DFT results

* Ga4Al2N3P3 (space group P3m1), (0001) biaxial strain, ε_∥ = +2%, ε_⊥ = 0: CHGNet 0.3.0 (machine-learned potential) strain energy per atom 6.718 meV per atom, ⟨σ_∥⟩ (tension positive) 3.368 GPa
* TiFeAs (space group P-62m): PBE lattice parameter along the a axis 6.385 Å, lattice parameter c 3.539 Å, ρ 7.122 g cm⁻³, ⟨d_NN⟩ 2.477 Å
* ordered AgTa0.5Nb0.5O3 (space group R3), biaxial ε_∥ = +2%, (0001) plane: HSE06@PBE calculated band-gap energy 3.78 eV
* ZrWGe4 (space group P2), biaxial ε_∥ = +1%, (001) plane: optB88-vdW N(E) within ~0.4 eV of E_F 0.366 states/eV per atom
* Y2O3 (space group P-3m1), with the lattice vectors of La2O3: PBE (remark: without LO-TO splitting) highest phonon wavenumber at q = 0 (without LO–TO splitting) 406 1/cm [lab value: unstrained Y2O3 (Ia-3): highest zone-centre phonon = 592 cm⁻¹ (powder, Raman)]
* Sr3HfTiO7 (space group I4mm), biaxial ε_∥ = -2%, (110) plane: PBEsol effective mass of electrons 0.64 m0
* alpha-NaAlO2: PBE atomic volume 9.8 Å³ per atom
* cubic perovskite NiAgF3 (space group Pm-3m): WC (remark: doubtful) N(E) within ~0.2 eV of E_F 0.365 states/eV per atom